Computed values

Task: estimate the r2SCAN meta-GGA result for Ca3Y2Sb4 (space group C222_1, no. 20).
Answer: cell volume per atom 30.1 Å3/atom

Task: estimate the r2SCAN meta-GGA result for LuNbO3 (space group Immm, no. 71).
Answer: cell volume per atom 12.2 Å3/atom

Measurements on Fe2TiO5 (C2/c) find a volume of 10.43 Å³/atom (diffraction).
Task: estimate the r²SCAN+U result for Fe2TiO5 (space group Pc).
Answer: cell volume per atom 10.4 Å3/atom

Task: estimate the r²SCAN+rVV10 result for CaHg3As6O18Br2 (space group P1, no. 1).
Answer: cell volume per atom 14.3 Å3/atom